CBr3F3Ge (C2/m), at 1 GPa
functional: HSE06+D3
effective mass of electrons: 1.52 mₑ

Rb5AgO2Se (P4/mmm)
functional: hybrid DFT (HSE06)
computed band gap: 2.4 eV

MoWCo$_4$Ni$_2$ (Cmmm, No. 65)
functional: hybrid DFT (HSE06)
average volume per atom: 11 Å3/atom

Co$_{10}$NiPtAl$_4$ (Imm2, No. 44), -1.5% uniaxial strain along [100]
functional: DFT-PBEsol
average volume per atom: 11 Å3/atom

MnAu$_2$Al (Pmmm, No. 47), on the lattice of MnAu2Ga
functional: TM
net spin moment: 0.0 μB per atom
lab value: unstrained MnAu2Al (L21, Fm-3m): saturation moment per atom = 1.05 μB (spontaneous magnetisation at 4.2 or 5 K)

HfTa$_3$Si$_2$Ge$_2$ (Pm, No. 6)
functional: PET-MAD-S 1.6 (machine-learned potential)
ΔH$_f$: -0.4 eV atom⁻¹

In2CrTeO8 (Cmmm, No. 65)
functional: DFT-PBEsol
average volume per atom: 12 Å3/atom

Pd$_3$Co$_2$ (Cmmm, No. 65)
functional: DFT-PBEsol
average DOS within approximately ±0.2 eV of the Fermi level: 1.019 states/eV per atom
spin polarization near the Fermi level: -73.53 %
G$_{VRH}$: 76.14 GPa
E$_{VRH}$: 203.5 GPa
largest atomic spin magnetic moment: 1.980 μB
Poisson's ratio (Hill): 0.336

NbCo$_8$ (I4/mmm, No. 139)
functional: DFT-PBEsol
remark: doubtful
average DOS within approximately ±0.2 eV of the Fermi level: 1.103 states/eV per atom

TiSb (P2$_1$3, No. 198), on the lattice of ZrSb
functional: DFT (r2SCAN)
computed band gap: 0.0 eV

AlGeTaO6 (P4_2nm, tetragonal), uniaxial strain ∥ [001]: +3%
functional: BEEF-vdW
effective mass of electrons: 0.74 mₑ

Ga3B5N7P (P3m1)
functional: SevenNet-0 (machine-learned potential)
ΔH$_f$: -0.5 eV atom⁻¹

In$_3$S$_4$ (Fd$\bar{3}$m, No. 227), +1% uniaxial strain along [001]
functional: WC
average DOS within approximately ±0.4 eV of the Fermi level: 0.333 states/eV per atom

NdCuGa$_3$ (I4mm, No. 107)
functional: LDA+U
average DOS within approximately ±0.2 eV of the Fermi level: 0.254 states/eV per atom
spin polarization near the Fermi level: -4.66 %
largest atomic spin magnetic moment: 3.015 μB
lab value: ordered moment = 2.13 μB (single crystal, for Nd, 0.3 K, single-crystal neutron diffraction)

Nb$_2$IrAl$_5$ (C2/m, No. 12)
functional: DFT-PBEsol
ΔH$_f$: -0.3 eV atom⁻¹

Cs$_2$LiCrF$_6$ (P$\bar{3}$m1, No. 164)
functional: PBE0-1/3
computed band gap: 8.3 eV